Calculated properties

When MgZnAl4O8 in F-43m is calculated with PBE0@PBE, the calculated minimum direct band gap is 7.119 eV.
In the lab, GaAlO3 (alloy, R-3c) shows a band gap of 6.45 eV (film, XPS energy-loss onset). When GaAlO3 in R-3 is calculated with HSE06@PBE, the calculated minimum direct band gap is 5.597 eV.
In experiments on unstrained FeAsS (P21/c), the band gap is 0.78 eV. When FeAsS in P21/c (-3% biaxial strain in the (100) plane) is calculated with GGA-PBE (remark: doubtful), the calculated minimum direct band gap is 0.870 eV.
When B6O in R-3m, #166 is calculated with PBEsol+D3(BJ), the calculated minimum direct band gap is 1.882 eV.
We ran B3LYP on HgSnS2 in P-6m2, #187 (on the lattice of CdSnS2) and found that its calculated minimum direct band gap is 1.083 eV.
We ran GGA-PBEsol on thortveitite-type Mg2As2O7 (+3% biaxial strain in the (010) plane, other dimensions held) and found that its calculated minimum direct band gap is 2.912 eV.
We ran r²SCAN on BaCaF4 in P4/mmm, #123 (on the lattice of BaSrF4) and found that its calculated minimum direct band gap is 6.736 eV.
We ran r²SCAN on GeTiO4 in P321, #150 (on the lattice of GeSiO4) and found that its calculated minimum direct band gap is 4.377 eV.
When W3MoO12 in P4, #75 (-2% uniaxial strain along [001]) is calculated with GGA-PBE, the calculated minimum direct band gap is 0.653 eV.
We ran r²SCAN on HgZn4S5 in I-4m2, #119 and found that its calculated minimum direct band gap is 1.505 eV.
We ran GW (G₀W₀@PBEsol) on HfZr3O8 in P-42m, #111 (-3% biaxial strain in the (110) plane, other dimensions held) and found that its calculated minimum direct band gap is 5.720 eV.
Measurements on SiO2 (P42/mnm) find an optical gap of 8.75 eV (single crystal, 290 K, optical absorption threshold). When high quartz (SiO2) is calculated with GGA-PBE, the calculated minimum direct band gap is 5.906 eV.